{"compound": "InGaZnO4 (amorphous, bare surface)", "system": "surface Ga atom (bonded to 4 O, and to N of the adsorbate; 2.0 Å below the adsorbate-free surface's top heavy atom) beside intact adsorbed Zr(NMe2)4, adsorbate coverage of 0.86 per nm²", "method": "HSE06 ΔSCF on r²SCAN+rVV10 geometries", "remark": "its lab check passed, but had no case like this; one small patch, and a learned potential made the glass; partly dissociated, with a bond stretched by over 18%", "Ga 2p3/2 CLS relative to the substrate component [eV]": 0.04}
{"compound": "alpha-quartz SiO2", "space_group": "P3221", "system": "interstitial oxygen paired with hydrogen at an interstitial site, charge +1, C1 symmetry, local vibrational mode: the 2nd highest of 3, a bend or wag of H across its bond to O", "method": "r2SCAN", "fractional contribution of the defect's hydrogen atom to the kinetic energy of the mode": 0.93, "fractional contribution of the defect's oxygen atom to the kinetic energy of the mode": 0.03, "mode kinetic energy fraction on O at 1.46 Å from the defect's O": 0.02, "angle of the mode eigenvector to the crystallographic c axis at the defect's hydrogen atom [°]": 59}
{"compound": "interstitial H at the coincidence interface of Al3Sc(111) with two sheets of graphene", "system": "one solute atom per 0.87 nm², matched at 3:16 surface cells, rotated by 30°, graphene strained by 1.8% and 1.8%", "method": "RPBE+D4", "remark": "the same calculation in r2SCAN missed its lab check; an idealized interface, with no sites tried inside the graphene", "per-solute change in Griffith work of fracture with the solute retained on the graphene surface (Rice-Wang theory, negative if embrittling) [eV]": 1.98}
{"compound": "baddeleyite (ZrO2)", "system": "a is the shortest and c the longest lattice vector", "method": "HSE06 (partly with r²SCAN force constants) + Boltzmann transport (3- and 4-phonon and isotope scattering)", "remark": "not checked against measurements; the host's anharmonic force constants fit less well than usual", "lattice contribution to the thermal conductivity parallel to a at 300 K [W m⁻¹ K⁻¹]": 10.8, "lattice contribution to the thermal conductivity along [010] at 300 K [W m⁻¹ K⁻¹]": 13.0, "κ_ph (⊥ ab, T = 300 K) [W m⁻¹ K⁻¹]": 9.53, "experimental value": "thermal conductivity 7.1 W/(m K) (monoclinic, ceramic, 298 K)"}
{"compound": "bare Cu(111)", "system": "O atom (in Cl2OP; bonded to P, and to Cu of the surface) of reacted POCl3 (split into Cl2OP (on Cu) and Cl (on Cu)), coverage 1.14 per nm²", "method": "r²SCAN ΔSCF on r²SCAN+rVV10 geometries", "remark": "not checked against measurements; other products may be lower", "O 1s core-electron binding energy shift (ΔCEBE) relative to O bound to P in an isolated POCl3 molecule once the adsorbate-free substrate's work function is added [eV]": -2.67, "initial-state contribution to the oxygen 1s chemical shift from oxygen bonded to phosphorus in POCl3 vapour, corrected by adding the adsorbate-free substrate's work function [eV]": 0.34, "O 1s BE shift due to final-state effects, referenced to O bound to P in POCl3 vapor (WF of the adsorbate-free surface added to the BE) [eV]": -3.01}
{"compound": "RuF5(a) + SiH3(a) → RuF4(a) + SiH3F(a) on a Ru(0001) surface", "method": "harmonic transition-state theory on optB88-vdW//rev-vdW-DF2", "remark": "the same calculation in rev-vdW-DF2 missed its lab check on barriers; a lower path, on which other bonds change too, may exist; a reactant or product has no intact minimum; further bonds break past the saddle", "log10 of the forward rate constant in site⁻¹ s⁻¹ at 200 °C and unit coverages": 3.7, "log10 of the forward rate constant in site⁻¹ s⁻¹ at 300 °C and unit coverages": 5.2, "log10 of the forward rate constant in site⁻¹ s⁻¹ at 400 °C and unit coverages": 6.2}
{"compound": "(001)-oriented ferroelectric PbTiO3 film (P4mm) sandwiched between short-circuited iridium-terminated IrAl(001) electrodes", "system": "17 cation layers, PbO-terminated, CsCl-type IrAl strained to match the film, abrupt interfaces, single domain", "method": "r²SCAN+rVV10", "remark": "this method missed its lab check; the electrode is strained by up to 8.3%; sensitive to the k-mesh; includes any change in the interface's bonding", "change in electron barrier height on polarisation reversal (pointing away from the electrode minus towards it) [eV]": 0.00, "change in electron Schottky barrier height on polarization reversal, scaled to a thick film (P away from minus toward the electrode) [eV]": 0.00, "screening length λ_eff [Å]": 0.000}
{"compound": "Pca2₁ ZrO2 with Sr on 3.12% and Ta on 6.25% of the cation sites", "system": "zero stress, single Zr29Ta2SrO64 SQS, single domain, axis 1 ∥ long axis, axis 3 ∥ P (fluorite reference)", "method": "HSE06", "remark": "not checked against measurements", "C44 [GPa]": 87, "C55 [GPa]": 79, "C66 [GPa]": 117}
{"compound": "rutile-type RuO2", "method": "optB88-vdW//rev-vdW-DF2", "remark": "not checked against measurements; open d shells are described poorly without a U", "E_form [eV/atom]": -1.26, "experimental value": "formation enthalpy -313.5 kJ/mol (298.15 K, solid-electrolyte emf with measured heat capacities)"}
{"compound": "Si-I", "system": "carbon at an interstitial site paired with a substitutional nitrogen dopant, charge -1, C1 symmetry, local vibrational mode: the 2nd highest of 5", "method": "HSE06 at r²SCAN's lattice", "harmonic mode frequency ω (64-site supercell, Brillouin zone sampled at one point) [cm⁻¹]": 726}
{"compound": "bare α-Al2O3(0001)", "system": "C atom (bonded to 2 H, C and Al; C-C 1.54 Å, C-Al 2.00 Å) of intact adsorbed AlEt3, coverage 0.73 per nm²", "method": "r²SCAN ΔSCF on r²SCAN+rVV10 geometries", "remark": "its lab check passed, but had no case like this; at best metastable, as a reacted form is lower", "C 1s BE (vs. E_vac of the adsorbate-free surface, one-point calibration to experiment) [eV]": 288.22}
{"compound": "c-BN", "system": "germanium at the boron position, +1 charge state, 1 × 10²⁰ defects per cm³, excluding phonon scattering by free carriers", "method": "r²SCAN + T-matrix and Boltzmann transport", "remark": "this method missed its lab check on dopants that give free carriers; the defect's scattering is probably a little low", "mean inverse phonon lifetime at 3 THz from defect-induced force-constant changes alone [ns⁻¹]": 0.031, "mean inverse phonon lifetime at 4 THz from defect-induced force-constant changes alone [ns⁻¹]": 0.10, "mean inverse phonon lifetime at 6 THz from defect-induced force-constant changes alone [ns⁻¹]": 0.63, "mean inverse phonon lifetime at 8 THz from defect-induced force-constant changes alone [ns⁻¹]": 2.5, "mean inverse phonon lifetime at 12 THz from defect-induced force-constant changes alone [ns⁻¹]": 25, "mean inverse phonon lifetime at 16 THz from defect-induced force-constant changes alone [ns⁻¹]": 78}
{"compound": "gaseous SCl3", "system": "name: sulfur trichloride", "method": "PBE0-D3(BJ)//ωB97X-D3(BJ)", "adiabatic ionization energy (AIE) [eV]": 8.03}
{"compound": "slab model of the monoclinic Hf0.5Zr0.5O2 (110) surface (P21/c, free-standing, 7 cation layers)", "system": "Hf and Zr ordered on alternating planes, unpassivated", "method": "r²SCAN+rVV10", "remark": "not checked against measurements", "average net cation charge from Bader analysis in cation layer 7, counted from the termination with the higher vacuum level [e]": 2.58}
{"compound": "ferroelectric orthorhombic HfO2", "system": "oxygen vacancy defect, O sublattice position coordinated by 4 Hf atoms, mean separation 2.18 Å, total spin magnetization 1 μB (charge state +1), 0 μB (charge state 0), metastable state of the +1 defect", "method": "HSE06 + one-dimensional multiphonon theory", "remark": "other routes probably dominate; depends on where the coupling is taken; such values missed their lab check badly, and real capture can be far faster", "σ_n(T = 300 K) for direct multiphonon capture of an electron at a defect of charge +1 [cm²]": 8.4e-18, "σ_n(T = 150 K) for direct multiphonon capture of an electron at a defect of charge +1 [cm²]": 2.3e-18, "σ_n(T = 450 K) for direct multiphonon capture of an electron at a defect of charge +1 [cm²]": 3.3e-17, "electron capture coefficient C_n at 300 K by direct multiphonon capture, initial charge state +1 [cm³/s]": 7.1e-11, "activation energy of the electron capture cross-section near 300 K, charge state +1 [eV]": 0.08}
{"compound": "reaction IrCp(CO)2* + O* → Ir(CO)2* + cyclo[CH(O)CHCHCHCH]* on Ir(111)", "method": "harmonic transition-state theory on RPBE//rev-vdW-DF2", "remark": "the saddle is only one stage's, and another may be higher; DFT didn't follow the whole path", "log10 of the forward rate constant in site⁻¹ s⁻¹ at 200 °C and unit coverages": -0.6, "log10 of the forward rate constant in site⁻¹ s⁻¹ at 300 °C and unit coverages": 1.9, "log10 of the forward rate constant in site⁻¹ s⁻¹ at 400 °C and unit coverages": 3.7, "base-10 logarithm of the per-site reverse rate constant in s⁻¹ at 300 °C and unit coverages": 1.0}
{"compound": "Al(C2H5)3Cl adsorbed on Al/Ir-terminated IrAl(110)", "method": "optB88-vdW//rev-vdW-DF2", "remark": "the same calculation in rev-vdW-DF2 missed its lab check; a bond is so stretched that an adsorbate may be little more than its pieces; some starts fell apart, so it may be short-lived", "formation energy taking Al(s), CH4(g), HCl(g) and H2(g) as the reference states [eV]": 1.37}
{"compound": "gas-phase protolysis Si(CH3)3(N(CH3)2) + HI → SiI(CH3)3 + HN(CH3)2", "method": "transition-state theory with Eckart tunneling on ωB97M-V//ωB97X-D3(BJ)", "remark": "this method missed its lab check on rates; overstated, as the saddle lies below the reactants", "log10 of the bimolecular rate constant in cm³/(molecule·s) at 100 °C (high-pressure limit)": -16.8, "log10 of the bimolecular rate constant in cm³/(molecule·s) at 200 °C (high-pressure limit)": -16.3, "log10 of the bimolecular rate constant in cm³/(molecule·s) at 300 °C (high-pressure limit)": -16.0, "log10 of the bimolecular rate constant in cm³/(molecule·s) at 400 °C (high-pressure limit)": -15.7}
{"compound": "reaction CO* → C* + O* on Si-terminated IrSi(011) (axes b < a < c)", "method": "rev-vdW-DF2", "remark": "not checked against measurements", "energy of reaction with all species adsorbed separately [eV]": 1.82}
{"compound": "Ni(cyclo[CCHCHCHCH])* dissociation on Al/Ni-terminated NiAl(110) (yielding Ni* + cyclo[CCHCHCHCH]*)", "method": "harmonic transition-state theory on r²SCAN+rVV10//rev-vdW-DF2", "remark": "the same calculation in rev-vdW-DF2 missed its lab check on barriers; no saddle was found on the path", "log10 k_f(200 °C) in s⁻¹": 3.0, "log10 k_f(300 °C) in s⁻¹": 5.0, "log10 k_f(400 °C) in s⁻¹": 6.4, "base-10 logarithm of the per-site reverse rate constant in s⁻¹ at 300 °C and unit coverages": 10.8}
{"compound": "bare RuAl(110)", "system": "Cl atom (bonded to Mo, and to 2 Ru of the surface; one of 2 alike) of intact adsorbed MoOCl4, coverage 1.00 per nm²", "method": "RPBE ΔSCF on r²SCAN+rVV10 geometries", "remark": "not checked against measurements; at best metastable, as a reacted form is lower", "Cl 2p3/2 core-electron binding energy shift (ΔCEBE) relative to Cl bound to Mo in an isolated MoOCl4 molecule once the adsorbate-free substrate's work function is added [eV]": -2.20}
{"compound": "the reaction SiClF2* → SiClF* + F* on Si-terminated hexagonal MoSi2(10-11)", "method": "optB88-vdW//rev-vdW-DF2", "remark": "not checked against measurements", "energy of reaction with all species adsorbed separately [eV]": -0.16}
{"compound": "non-crystalline In2O3", "system": "O atom (bonded to 3 In; to 4 In without the defect; 3.28 Å from the defect) at an O vacancy (charge 0; the missing O was bonded to 4 In; nearest metals In at 1.8 Å, In at 2.0 Å, In at 2.6 Å, In at 3.0 Å and In at 3.7 Å)", "method": "LAK on r²SCAN geometries", "remark": "such values missed their lab check; a learned potential made the glass; it may ionize in a larger cell", "¹⁷O quadrupolar coupling constant C_Q [MHz]": 3.80}